DFT results

We ran HSE12s on MgYCu$_4$ in F$\bar{4}$3m, no. 216 and found that its mean atomic volume is 16.1 Å³ per atom.

When Ti8Ni2AgPd in I4/mmm is calculated with r2SCAN+rVV10, the mean atomic volume is 15.4 Å³ per atom.

When BaMnNiAs2 in F222 is calculated with r2SCAN meta-GGA (remark: doubtful), the mean atomic volume is 21.4 Å³ per atom.

We ran PET-OMat-S (machine-learned potential) on M'-type lutetium tantalate (-1.2% biaxial strain in the (100) plane) and found that its mean atomic volume is 12.4 Å³ per atom. Experiment gives unstrained LuTaO4 (P2/c) a volume of 11.92 Å³/atom (diffraction).

When Sc$_2$Zr$_3$N$_4$ in P$\bar{3}$m1, no. 164 is calculated with r2SCAN+rVV10, the mean atomic volume is 13.0 Å³ per atom.

When Ni$_3$Sn in I4/mmm, no. 139 (-1% biaxial strain in the (110) plane) is calculated with DFT (PBEsol), the mean atomic volume is 12.3 Å³ per atom. In the lab, unstrained Ni3Sn (Fm-3m) shows a volume of 13.37 Å³/atom (diffraction).

We ran EAM (force field) on Heusler ZrPd$_2$Al in Fm$\bar{3}$m, no. 225 and found that its mean atomic volume is 17.9 Å³ per atom.

When WC-type zirconium monosulfide in P$\bar{6}$m2, no. 187 is calculated with WC, the mean atomic volume is 17.5 Å³ per atom. When ZrS (P4/nmm) is measured, the volume is 19.88 Å³/atom (diffraction).

We ran DFT-LDA on Sc4Zr2In2ON in I4/mmm and found that its mean atomic volume is 16.8 Å³ per atom.

We ran SevenNet-l3i5 (machine-learned potential) on VAu$_3$ in I4/mmm, no. 139 (remark: not the ground state; doubtful: it relaxed to a cell whose proportions differ from the given one's by over 8%) and found that its mean atomic volume is 17.2 Å³ per atom.

When Sc4AsSbBi2 in P2/m is calculated with HSE06 hybrid DFT, the mean atomic volume is 24.8 Å³ per atom.

We ran PET-OMat-S (machine-learned potential) on Ca2MnO3 in Immm and found that its mean atomic volume is 13.1 Å³ per atom.

When ordered In$_{0.5}$Ga$_{0.5}$P$_{0.25}$As$_{0.75}$ in P3m1, no. 156 (+1.2% uniaxial strain along [0001]) is calculated with CAM-B3LYP, the mean atomic volume is 25.1 Å³ per atom.

We ran MS-B86bl on W$_6$RhNi in Pm$\bar{3}$, no. 200 and found that its mean atomic volume is 15.0 Å³ per atom.

When ordered K$_{0.25}$Rb$_{0.75}$AgSe in I4mm, no. 107 is calculated with MACE-MPA-0 (machine-learned potential), the mean atomic volume is 28.6 Å³ per atom.

We ran PET-OMat-S (machine-learned potential) on RuB in P63/mmc and found that its mean atomic volume is 10.2 Å³ per atom.